Formula, Space group, Theory, Result, experiment
Ag2VO2(PO4), C2/m, DFT-PBE, calculated lowest direct bandgap 1.67 eV, -
CsAs3O4Cl2, P1, r2SCANh, calculated lowest direct bandgap 4.91 eV; volumetric mass density 3.30 g/cm³; energy relative to competing phases 38 meV/atom, -
NaTi2O4, P2/m, r2SCAN+U, calculated lowest direct bandgap 0.95 eV, -
La2MoO6, I-42m, hybrid DFT (HSE06), calculated lowest direct bandgap 5.30 eV; volumetric mass density 5.26 g/cm³; energy relative to competing phases 63 meV/atom, "band gap = 3.65 eV (powder, absorption edge from reflection spectrum)"
NaOCN, P2_12_12_1, DFT-PBE, calculated lowest direct bandgap 4.58 eV, -
CsNbI4Cl2, I-4m2, HSEsol, calculated lowest direct bandgap 1.19 eV; volumetric mass density 3.87 g/cm³; energy relative to competing phases 28 meV/atom, -
Na2Ag4S3, C2/m, hybrid DFT (HSE06), calculated lowest direct bandgap 0.64 eV, -
pyrochlore La2Hf2O7, -, hybrid DFT (HSE06), calculated lowest direct bandgap 5.96 eV; calculated Eg^SOC 5.88 eV; volumetric mass density 7.96 g/cm³; energy relative to competing phases -66 meV/atom, "density = 7.84 g/cm³ (pyrochlore); La2Hf2O7 (Fd-3m): band gap = 5.6 eV (film, photoconductivity)"
CsMnF4, P4/mbm, r2SCAN+U, calculated lowest direct bandgap 2.07 eV, -
K2PdSe2, Immm, hybrid DFT (HSE06), calculated lowest direct bandgap 2.36 eV; volumetric mass density 4.16 g/cm³; energy relative to competing phases -43 meV/atom, -
CsIn2NbSe6, P1, HSEsol, calculated lowest direct bandgap 2.18 eV; volumetric mass density 4.92 g/cm³, -
Pb2WO5, C2/m, DFT (r2SCAN), calculated lowest direct bandgap 3.59 eV, "Pb2WO5 (C2/c): band gap = 3.4 eV (powder, UV/Vis reflectance edge)"